First-principles data

Within r2SCAN+SOC, TaRhCu4 (space group F-43m) (remark: doubtful: it includes the strain energy of another functional's geometry) is found to have a formation enthalpy of -0.14 eV per atom. Within AM05, Hf1 Mg2 N4 Zr1 (space group P2/m) (remark: doubtful: it includes the strain energy of another functional's geometry) is found to have a formation enthalpy of -1.64 eV per atom. Within PET-OMat-S (machine-learned potential), Ba1 Cu2 Ge2 Lu1 (space group P-3m1) is found to have a V/N of 21.9 Å³ per atom. As1 C2 Se1 V4 (space group P-6m2) was studied in HSE12s+SOC, where its calculated E_gap equals 0.00 eV. Within LAK, S1 Se2 Sn5 Te2 (space group R3m) (remark: doubtful: it includes the strain energy of another functional's geometry) is found to have a formation enthalpy of -0.24 eV per atom. Ag1 Co4 Nb1 (space group F-43m) was studied in PET-OMat-S (machine-learned potential), where its bulk modulus K equals 170 GPa. Experiment gives FeSbS (P21/c) a volume of 16.59 Å³/atom (diffraction). arsenopyrite-type FeSbS was studied in PET-OMAD-S (machine-learned potential), where its V/N equals 16.0 Å³ per atom. Within PET-MAD-S 1.6 (machine-learned potential), Nb3AsP2 (space group Fdd2) is found to have a V/N of 16.5 Å³ per atom. In2Al2NAs3 (space group P3m1) was studied in DFT (r2SCAN), where its calculated E_gap equals 0.00 eV. Bi1 La2 O2 P1 Pd2 (space group P4mm) was studied in DFT (PBEsol), where its formation enthalpy equals -1.87 eV per atom. Cu1 Ga2 La1 Zn1 (space group I-4m2) was studied in PET-OMat-S (machine-learned potential) (remark: without LO-TO splitting), where its highest phonon wavenumber at q = 0 (without LO–TO splitting) equals 206 cm^-1. Pb3 Rh5 (space group Cmmm) was studied in DFT (PBEsol), where its minimum optical phonon frequency ω_min at the Γ point (imaginary modes negative) equals 66.05 cm^-1. Ag1 H1 Rb2 Te1 (space group P4/mmm) was studied in vdW-DF2, where its V/N equals 32.7 Å³ per atom. O (space group C2/m) was studied in rev-vdW-DF2, where its V/N equals 11.8 Å³ per atom. Within MACE-MPA-0 (machine-learned potential), B2 Mn3 Pd1 (space group Fmm2) is found to have a minimum optical phonon frequency ω_min at the Γ point (imaginary modes negative) of -162.3 cm^-1. Br2 Cl3 In3 Na2 (space group Cm) was studied in DFT (r2SCAN), where its formation enthalpy equals -1.32 eV per atom. MgZn2Se3 (space group Imm2) was studied in DFT (PBEsol), where its directionally averaged hole effective mass (harmonic mean) equals 0.301 m_e, its arithmetic mean of the Voigt and Reuss shear moduli equals 22.42 GPa, its E_Hill equals 59.64 GPa, its Poisson's ratio (Hill) equals 0.330 and its speed of sound (longitudinal, polycrystalline) equals 4.380 km/s. B1 C1 Na1 (space group P63/mmc) (+3% biaxial strain in the (0001) plane) was studied in r2SCANh, where its calculated E_gap equals 2.02 eV. Cs1 O1 Rb1 (space group F-43m) was studied in hybrid DFT (HSE06), where its minimum optical phonon frequency ω_min at the Γ point (imaginary modes negative) equals 97.30 cm^-1. WAu5 (space group Cmmm) was studied in MACE-MPA-0 (machine-learned potential) (remark: without LO-TO splitting), where its highest phonon wavenumber at q = 0 (without LO–TO splitting) equals 136 cm^-1. Within hybrid DFT (HSE06), Cr7 Mo1 (space group I4/mmm) (-1% biaxial strain in the (001) plane) is found to have a V/N of 11.5 Å³ per atom. Within HISS, As1 Ca1 Zn1 (space group C2/m) is found to have a V/N of 22.9 Å³ per atom. Ba1 Ga2 Pd2 Y1 (space group P-3m1) was studied in DFT (r2SCAN), where its lattice constant a equals 4.519 Å, its length of lattice vector c equals 7.969 Å, its calculated density equals 6.816 g cm⁻³ and its average distance from each atom to its closest neighbor equals 2.836 Å. Within DFT (PBEsol), Sc6InN7 (space group I4/mmm) is found to have a minimum optical phonon frequency ω_min at the Γ point (imaginary modes negative) of 96.17 cm^-1. Within DFT (PBEsol), C3 Pb7 (space group Imm2) is found to have a V/N of 25.5 Å³ per atom. Within DFT (PBEsol), Sr2ScWS3O3 (space group Cm) is found to have a bulk modulus K of 98 GPa. Within TM, Rh2Co3Ni (space group C2/m) (-1% uniaxial strain along [001]) is found to have a net magnetic moment μ of 1.24 Bohr magnetons per atom. Measurements on O1 Zn1 (P63mc) find a highest zone-centre phonon of 552 cm⁻¹ (the silent B1 mode, at 10 K, by inelastic neutron scattering, on a single crystal). O1 Zn1 (space group F-43m) (-0.8% uniaxial strain along [110]) was studied in DFT (LDA) (remark: without LO-TO splitting), where its highest phonon wavenumber at q = 0 (without LO–TO splitting) equals 409 cm^-1. Within PET-OMat-S (machine-learned potential), Al3 Nb1 V2 (space group C2/m) is found to have an arithmetic mean of the Voigt and Reuss shear moduli of 55.12 GPa, an E_Hill of 146.5 GPa, a highest zone-center phonon frequency of the computed cell of 357.4 cm^-1, an E_mix (ref. VAl and NbAl, both Cmmm) of 6.926 meV atom⁻¹, a Poisson's ratio (Hill) of 0.329 and a speed of sound (longitudinal, polycrystalline) of 6.561 km/s. Pb2MgSnSe4 (space group P2/m) (+2.25% uniaxial strain along [010]) was studied in r2SCAN+rVV10+SOC, where its calculated lowest direct band-gap energy E_dir equals 0.249 eV. Experiment gives Se2 W1 (P63/mmc) a volume of 20.15 Å³/atom (diffraction). Se2 W1 (space group P63mc) was studied in DFT (LDA), where its V/N equals 19.9 Å³ per atom. Mg2 O3 Sr1 (space group Immm) was studied in DFT (LDA), where its V/N equals 11.8 Å³ per atom.